First-principles data

Task: estimate the DFT-HSE06 result for cubic gallium orthoniobate (GaNbO4) in F-43m (+1.5% uniaxial strain along [110], other dimensions held).
Answer: calculated energy gap 6.5 eV

Q: What does rVV10 give for NiAs-type titanium(II) selenide in P63/mmc?
A: The cell volume per atom is 18 Å³ per atom.
In the lab, TiSe (P63/mmc) shows a volume of 17.06 Å³/atom (diffraction).